| Compound | Symmetry | Case | Functional | V/N [Å³ per atom] | expt. |
|---|---|---|---|---|---|
| diberyllium carbide | Fm3̄m, #225 | pressurized to 20 GPa | RPBE | 6.4 | Be2C (Fm-3m) at ambient pressure: volume 6.77 Å³/atom (diffraction) |
| MoIr3 | P-6m2 | - | PET-MAD-S 1.6 (machine-learned potential) | 14.6 | MoIr3 (P63/mmc): volume 14.29 Å³/atom (diffraction) |
| Be | P63/mmc | -1.5% biaxial strain in the (10-10) plane | PBEsol | 7.6 | unstrained Be (P63/mmc): volume 8.11 Å³/atom (diffraction) |
| rocksalt calcium monoselenide | - | +1% axial strain in the [001] direction | PBEsol | 25.4 | - |
| AlB2N2P | I-4m2 | -1.2% biaxial strain in the (001) plane | LDA | 9.0 | - |
| KRh₂P₂ | I4/mmm, #139 | - | LDA | 18.7 | volume 19.59 Å³/atom (diffraction) |
| NiAs-type PtSn | P6₃/mmc, #194 | pressurized to 4 GPa | PET-OMAD-S (machine-learned potential) | 19.4 | PtSn (P63/mmc) at ambient pressure: volume 19.78 Å³/atom (diffraction) |
| MgAgAs-type YAuPb | - | - | LDA | 24.7 | volume 25.39 Å³/atom (diffraction) |
| TaAl₅ | P6₃22, #182 | - | PBEsol | 16.0 | - |
| TiSiC₂ | R3m, #160 | biaxially strained by +0.75% in the (0001) plane | MACE-MPA-0 (machine-learned potential) | 11.9 | - |
| ScAg₂Al | Fm3̄m, #225 | - | PET-OMAD-S (machine-learned potential) | 17.2 | volume 17.68 Å³/atom (diffraction) |
| CaGaGeH | P3m1, #156 | - | PBE | 17.9 | volume 17.90 Å³/atom (diffraction) |
| ditantalum boride | P3̄m1, #164 | - | PBE | 14.7 | Ta2B (I4/mcm): volume 13.56 Å³/atom (diffraction) |
| ordered Ga₀.₅Al₀.₅P | P3m1, #156 | biaxially strained by +1% in the (0001) plane | PET-OMat-S+D3(BJ) (machine-learned potential) | 20.6 | - |
| α-Ti | P63/mmc | - | PBEsol | 16.7 | volume 17.64 Å³/atom (diffraction) |
| PdTe2 | P-3m1 | at 0.5 GPa | PBE | 25.2 | PdTe2 (P-3m1) at ambient pressure: volume 23.90 Å³/atom (113 K, diffraction) |
| Zr₂CN | R3̄m, #166 | - | r2SCAN | 12.6 | - |
| magnesia | Fm3̄m, #225 | - | PBE+D3(BJ) | 9.3 | volume 9.35 Å³/atom (300 K, diffraction) |
| niobium metal | Im3̄m, #229 | pressurized to 8 GPa | vdW-DF-cx | 17.0 | Nb (Im-3m) at ambient pressure: volume 18.56 Å³/atom (diffraction) |
| NbRu₂Ir | P4/mmm, #123 | - | PBEsol | 14.4 | - |
| ScB3N4 | P-43m | - | PBE | 7.9 | - |
| ilmenite-type MgGeO3 | R-3 | - | PBEsol | 9.8 | volume 9.67 Å³/atom (diffraction) |
| alpha-trimagnesium diantimonide | - | -1% axial strain in the [112̄0] direction | r2SCAN | 26.1 | unstrained Mg3Sb2 (P-3m1): volume 26.18 Å³/atom (diffraction) |
| potassium tantalum oxide | Pm3̄m, #221 | - | PBE | 13.0 | volume 12.69 Å³/atom (298 K, diffraction) |